Simulation summary

With PBE+D3, we obtain for AlZn [P-6m2] a ΔHf of 0.03 eV atom⁻¹.
With PW91, we obtain for LiSr3TaO6 [R-3c] a volume per atom of 14.4 Å3/atom.
Calculations on MnVCS [P3m1] (+2.4% biaxial strain in the (0001) plane) with DFT-PBEsol (remark: doubtful) yield an E(ε) − E(0) of 12.16 meV/atom.
With DFT-PBE, we obtain for a nanosheet of PtSe2 (platinum diselenide) (+2% biaxial strain in its plane) an average nearest-neighbor distance ⟨dNN⟩ of 2.545 Å, a thickness t measured between outermost atomic centres of 2.535 Å, a minimum distance from Pt to its nearest neighbors of 2.545 Å and a longest Pt–X distance (X = first-shell neighbor) of 2.545 Å.
With Tersoff (force field), we obtain for orthorhombic SiGe9 [No. 44] (-1% biaxial strain in the (100) plane) an E(ε) − E(0) of 2.563 meV/atom and an average in-plane stress (σxx + σyy)/2 (tensile > 0) of -1.872 GPa.
Measurements on Ba3MgNb2O9 (P-3m1) find a highest zone-centre phonon of 789 cm⁻¹ (Raman spectroscopy). With DFT-PBE, we obtain for trigonal Ba3MgNb2O9 (barium magnesium niobate) [No. 164] (remark: without LO-TO splitting) a highest Γ-point phonon frequency of 754 cm^-1.
With DFT-PBEsol, we obtain for cubic CoAl (cobalt aluminide) [No. 198] (+3.6% biaxial strain in the (111) plane, other dimensions held) an average nearest-neighbor distance ⟨dNN⟩ of 2.412 Å, a minimum distance from Al to its nearest neighbors of 2.385 Å and a longest Al–X distance (X = first-shell neighbor) of 2.925 Å.
With revTPSS, we obtain for HfTi5C2N2 [C2] a density of states N(E) averaged over approximately EF ± 0.2 eV of 0.751 states/eV per atom.